First-principles data

SiP (space group R-3m, rhombohedral) / GW (G₀W₀@HSE06) / theoretical electronic band gap: 1.21 eV [lab value: SiP (Cmc21): band gap = 1.71 eV]
ScZn3InO6 (space group R3m, rhombohedral), at 8 gigapascals / HSE06 / theoretical electronic band gap: 3.21 eV
B2NP (space group P-4m2, tetragonal) / evGW0@r2SCAN / theoretical electronic band gap: 2.35 eV
tetragonal LaSeF / B3PW91 / theoretical electronic band gap: 2.42 eV [lab value: band gap = 2.3 eV (powder, diffuse reflectance)]
CdSnZn2Te4 (space group I-4, tetragonal), uniaxial strain ε = -0.75% along [001] / evGW@r2SCAN / theoretical electronic band gap: 1.17 eV
Zn5SSe4 (space group R3m, rhombohedral), under biaxial strain of +2.4% in the (11-20) plane / r2SCAN / theoretical electronic band gap: 1.59 eV [lab value: ZnS0.2Se0.8 (P63mc): band gap = 2.84 eV (nanostructure, UV-vis absorption edge)]
CuAl5 (space group C2/m) / HSE12s / theoretical electronic band gap: 0.00 eV
Mg4ZnS2Se3 (space group Imm2, orthorhombic), under biaxial strain of -0.75% in the (001) plane / HSE06 / theoretical electronic band gap: 3.61 eV
TiMo2Sb (space group P42/mmc) / HSE06 / theoretical electronic band gap: 0.00 eV
InAlPAs (space group R3m, rhombohedral), under biaxial strain of +2% in the (0001) plane / WC / theoretical electronic band gap: 0.91 eV
TaNb3AsBi3 (space group Pmm2, orthorhombic), uniaxial strain ε = +1.2% along [010] / HSE06 / theoretical electronic band gap: 0.00 eV
GaBP2 (space group P-4m2, tetragonal), under biaxial strain of +1.2% in the (110) plane / GW (G₀W₀@PBE) / theoretical electronic band gap: 0.98 eV
TaVWSi6 (space group Fmm2, orthorhombic) / rSCAN / theoretical electronic band gap: 0.00 eV
MgNi2Al (space group P4/mmm, tetragonal), uniaxial strain ε = +0.75% along [110] / HSE06 / theoretical electronic band gap: 0.00 eV
Nb2CoIr3 (space group R-3m) / HSE06 (remark: doubtful: the cell isn't fully relaxed) / theoretical electronic band gap: 0.00 eV
Ba2TiSnO6 (space group Amm2) / r2SCAN / theoretical electronic band gap: 2.79 eV
Ti5Cu (space group Cmmm, orthorhombic), in the unit cell of V5Cu / optB88-vdW / theoretical electronic band gap: 0.00 eV
Sn3S2I2 (space group C2/m, monoclinic) / Hartree-Fock / theoretical electronic band gap: 5.59 eV
KNaIn2I2Br2 (space group P2/m, monoclinic) / HSE06 / theoretical electronic band gap: 3.16 eV
NaCuSe (space group Cmcm, orthorhombic), at 2 gigapascals / DD-PBE0 / theoretical electronic band gap: 2.55 eV
TaMo3 (space group P2/m, monoclinic) / LDA / theoretical electronic band gap: 0.00 eV
V6AlGa (space group Pm-3, cubic) / HSE06 / theoretical electronic band gap: 0.00 eV
KCdSbBr3Cl3 (space group P1, triclinic) / LDA (remark: doubtful: it relaxed to a cell whose proportions differ from the given one's by over 8%) / theoretical electronic band gap: 2.81 eV
MgGa2GeN4 (space group I-42m, tetragonal), in the unit cell of MgGa2SnN4 / HSE06 / theoretical electronic band gap: 2.75 eV